Computed values

compound	symmetry	case	method	remark	result	expt.
MoReS4	-	sheet	PET-MAD-S 1.6 (machine-learned potential)	-	energy of formation -0.7 eV per atom	-
CsGaTe2	C2/c	-3% biaxial strain in the (010) plane	PW91	-	calculated band gap 1.5 eV	-
Sr2RuPbO6	P4/mmm	-	MACE-MPA-0 (machine-learned potential)	-	elastic constant C44 51.46 GPa	-
In2GaAlS6	P-6m2	at 1 GPa	PBE	-	mean electron mass 0.11 electron masses	-
NbW2S6	-	sheet, +1.2% uniaxial strain along a shortest lattice vector	PET-MAD-S 1.6 (machine-learned potential)	-	energy relative to the unstrained cell 1.498 meV/atom; uniaxial stress, positive in tension 1.301 N/m	-
PbSi9	I-4	-	GFN1-xTB (tight binding)	-	elastic constant C33 117.0 GPa; elastic constant C44 50.09 GPa; Poisson's ratio (Hill average) 0.278; longitudinal speed of sound in a polycrystal 6.322 km/s; transverse speed of sound in a polycrystal 3.506 km/s; elastic Debye temperature 406.0 K	-
Fe7PtPd6	P4/mmm	-	SevenNet-l3i5 (machine-learned potential)	-	elastic constant C44 68.38 GPa; Poisson's ratio (Hill average) 0.358; longitudinal speed of sound in a polycrystal 4.649 km/s; transverse speed of sound in a polycrystal 2.184 km/s; elastic Debye temperature 303.3 K	-
hexagonal-diamond Ge	P63/mmc	-	PBE	-	volume 24 Å³ per atom	Ge (Fd-3m): volume 22.64 Å³/atom (298 K, diffraction)
AlVSi2S2	P4mm	-	SevenNet-l3i5 (machine-learned potential)	-	shear modulus (Hill average) 37.24 GPa; Young's modulus (Hill average) 98.09 GPa; elastic constant C11 176.8 GPa; elastic constant C12 73.20 GPa; elastic constant C13 42.90 GPa; elastic constant C33 143.8 GPa	-
Ag5PS4Cl2	Amm2	+1.6% biaxial strain in the (010) plane, other dimensions held	PBE	-	mean distance to the nearest neighbour 2.362 Å; shortest distance from Cl to its first shell of neighbours 2.632 Å; longest distance from Cl to its first shell of neighbours 2.719 Å	-
cadmium metaphosphate	C2/m	-	PBEsol	doubtful	hole mass (harmonic mean over directions) 1.905 m_e	-
BaCdN2C2S2Cl2	Pm	-	PBEsol	-	volume 22 Å³ per atom	-